DFT results

compound & space group & case & method & remark & result & observed \\
\hline
NbTe$_{2}$ & R3m, rhombohedral & - & PBE+D3(BJ) & - & basal-plane ρλ 13.59 10⁻¹⁶ Ω m²; product of resistivity and electron mean free path along the c direction 163.6 10⁻¹⁶ Ω m² & - \\
TiNb$_{3}$C$_{2}$N$_{2}$ & P3m1, trigonal & - & PBE & - & electronic DOS in a window of about ±0.4 eV centered on the Fermi energy 0.530 states/eV per atom & - \\
WMoS2Se2 & P-6m2 & +0.5% biaxial strain in the (0001) plane & HSE06@PBE & - & computed bandgap energy 1.06 eV & WMoS2Se2 (alloy, P63/mmc): optical gap 1.74 eV (nanostructure, UV-Vis absorbance) \\
Mg$_{7}$ZnSe$_{8}$ & Cmmm, orthorhombic & - & r2SCAN & - & softest optical mode frequency at q = 0 (negative if unstable) 62.08 1/cm & - \\
Ta$_{3}$Nb$_{4}$N$_{7}$ & I4/mmm, tetragonal & biaxial ε$_{∥}$ = -1%, (001) plane & PBE & - & lattice strain Δd/d$_{0}$ of the (001) planes 0.780 % & - \\
TiWCu2S4 & P3m1 & at 1 GPa & PBE & - & atomic volume 15.9 Å³ per atom & - \\
SiGe & P6$_{3}$/mmc, hexagonal & - & PET-OMat-S (machine-learned potential) & doubtful: it relaxed to a cell whose proportions differ from the given one's by over 8% & relative energy E$_{rel}$ (reference: I-4m2 structure) 40.75 meV/atom & - \\
Cr2PI & Pmn21 & - & LDA & - & electronic DOS in a window of about ±0.2 eV centered on the Fermi energy 0.667 states/eV per atom; highest spin magnetic moment among all atomic sites 3.413 μ_B & - \\